crystal, symmetry, system, lab value, method, remark, result
ZrTiO4, "Pc, #7", -, -, GGA-PBEsol, doubtful, electron effective mass m* 1.79 m₀
Na2Re2AsP, "P4mm, #99", biaxially strained by -1.5% in the (001) plane, -, GGA-PBE, -, average volume per atom 18.5 A^3/atom
Ni4VGeO8, Imm2, -, -, PBE+U, -, lattice parameter a 5.933 Å; unit-cell edge length b 5.946 Å; c lattice constant 8.261 Å
Sc3Co2Ge2Si, "Cmcm, #63", -, -, GGA-PBE, -, lattice parameter a 4.027 Å; unit-cell edge length b 9.830 Å; c lattice constant 13.24 Å
VO2, "P21/c, #14", -, -, GGA-PBE, -, mean distance between the vanadium site and the 7 closest atoms 1.997 Å
ScAl2N3, "P63mc, #186", -, -, HSE, -, calculated lowest direct bandgap 4.553 eV
Ba4Te3Se, Pm-3m, -, -, GGA-PBEsol, -, formation enthalpy -1.82 eV per atom
GeSiO4, "I-4, #82", -, -, GGA-PBE, without LO-TO splitting, ω_max(Γ) 981 cm-1
ReCrO4, Immm, +2.25% uniaxial strain along [001], "unstrained ReCrO4 (C2/m): ordered moment 1.91 μB (for Cr, 2 K, neutron powder diffraction)", GGA-PBEsol, -, N(E) within ~0.4 eV of EF 0.327 states/eV per atom; spin polarisation in the vicinity of the Fermi level -9.54 %; largest atomic spin magnetic moment 2.746 Bohr magnetons
PtNi3Si4, "Pm, #6", biaxially strained by +0.5% in the (001) plane, -, GFN1-xTB (tight binding), doubtful: it relaxed to a cell whose proportions differ from the given one's by over 8%, E(ε) − E(0) 0.163 meV/atom; ⟨σ∥⟩ (tension positive) 0.501 GPa
TaRuS4, "P21/c, #14", external pressure of 15 GPa, -, GGA-PBE, -, average volume per atom 15.5 A^3/atom
MnWF6, "R-3, #148", biaxially strained by +1.6% in the (0001) plane, -, GGA-PBE, -, lattice parameter a 5.734 Å; c lattice constant 14.19 Å; theoretical density 4.350 g/cm³; mean nearest-neighbor separation 2.003 Å; minimum first-shell distance around F 1.987 Å; first-shell F bond distance (max.) 2.120 Å
NbAs, P63/mmc, -, NbAs (I41md): volume 17.39 Å³/atom (diffraction), r²SCAN, -, average volume per atom 17.9 A^3/atom
Ti4VCN4, Immm, "+1.6% biaxial strain in the (001) plane, other dimensions held", -, MACE-MPA-0 (machine-learned potential), -, E(ε) − E(0) 9.681 meV/atom; ⟨σ∥⟩ (tension positive) 9.911 GPa
Ge2SiN4, "Cc, #9", biaxially strained by -1.5% in the (100) plane, -, GGA-PBEsol, -, electron effective mass m* 0.32 m₀
GeSi7C8, "R3m, #160", biaxially strained by +0.8% in the (0001) plane, -, GGA-PBE, -, mh* (harmonic average over directions) 0.625 m₀; E(ε) − E(0) 2.358 meV/atom; ⟨σ∥⟩ (tension positive) 4.341 GPa